| crystal | symmetry | case | functional | result | measured |
|---|---|---|---|---|---|
| orthorhombic RbClO4(110) | - | - | r²SCAN+rVV10 | E_surf 0.3 J/m2 | - |
| gadolinium cobalt boride (GdCo4B4) | P4_2/nmc | - | DFT-r2SCAN | calculated electronic band gap 0.0 eV | - |
| olivine-type Mg2GeSe4 | - | Li replacing Mg | the study of a defect (r²SCAN, against HSE06's band edges, with one trapped carrier's self-interaction removed) | formation energy of the defect with the Fermi level at mid-gap, under growth conditions that favour it 0.29 eV | - |
| Ge3Si | P-4m2 | - | r²SCANh | E_form 0.0 eV atom⁻¹ | - |
| terbium zinc telluride (Tb5ZnTe4) | I4/m | - | r²SCAN+rVV10 | E_form -1.4 eV atom⁻¹ | - |
| magnesium zinc selenide (Mg4ZnSe5) | R3m | temperature: 300, grain: 1, mass of: Se, mass: 127.6 | Boltzmann equation in r²SCAN+rVV10, with Se's mass set to 127.6 | coherence fraction κC/(κP + κC) at room temperature from r2SCAN BTE calculations with one element's mass modified 1.08 %; relative weight of four-phonon processes in the scattering of heat-conducting phonons at room temperature after changing the mass of one atomic species (r2SCAN Boltzmann transport) 14.3 %; mean free path above which phonons carry half of the heat at room temperature (Boltzmann transport equation, r²SCAN, altered mass for one element) 61.1 nm; κL along a at room temperature (BTE, r2SCAN, one element's mass modified) 13.85 W/m·K; b-axis lattice thermal conductivity at room temperature (BTE, r2SCAN) with the atomic mass of one element changed 13.85 W/m·K; phonon thermal conductivity in the c direction at room temperature from the BTE with r2SCAN force constants and one element assigned a different mass 11.34 W/m·K | - |
| cubic perovskite RbUO3 | - | - | r²SCAN+rVV10 | largest atom-resolved magnetic moment 0.93 μB; magnetization 0.00 T; min(E_non-FM) − EFM -15 meV per magnetic atom | ordered moment = 0.2 μB (for U, low-temperature neutron powder diffraction) |
| Cu2HgSiSeS3 | Cm | temperature: 300, mass of: Hg, mass: 65.4 | Boltzmann equation in the hybrid HSE06, with Hg's mass set to 65.4 | proportion of lattice thermal conductivity due to interband phonon tunnelling at room temperature (Boltzmann transport, HSE06, modified mass for one element) 5.14 %; four-phonon scattering fraction for heat-carrying phonons at room temperature (BTE, HSE06, one element's mass changed) 17.2 %; phonon mean free path at 50% cumulative lattice thermal conductivity at room temperature (BTE, HSE06, one element's mass changed) 85.1 nm; κ_lat(300 K) along the a axis from the BTE with HSE06 force constants and mass substitution on one element 3.07 W/m·K; κL along b at room temperature (BTE, HSE06, one element's mass modified) 2.78 W/m·K; lattice thermal conductivity along the c axis at room temperature (BTE, HSE06) with the atomic mass of one element altered 2.23 W/m·K | - |
| nickel manganese oxide (Ni2Mn3O8) | P6_3mc | - | r²SCAN+U+rVV10 | G 50 GPa; Young's modulus 138 GPa | - |
| RbMn2Se4 | P2/m | double counting: following, bands: r2scan, kelvin: 600 | r²SCAN+DMFT at 600 K, paramagnetic, with an assumed rate for phonons | ρ (paramagnetic, DMFT, T = 600 K) 639 μΩ·cm; Seebeck coefficient S of the paramagnetic phase at T = 600 K from DMFT -31.8 uV/K | - |
| intermetallic Ag2Au3Zn3 | P4mm | - | DFT-r2SCAN | net magnetization 0.0 μB per atom | - |
| AgV2O6 | P-1 | - | HSE06, on the structure from r²SCAN | optical permittivity ε_opt 6.88 | - |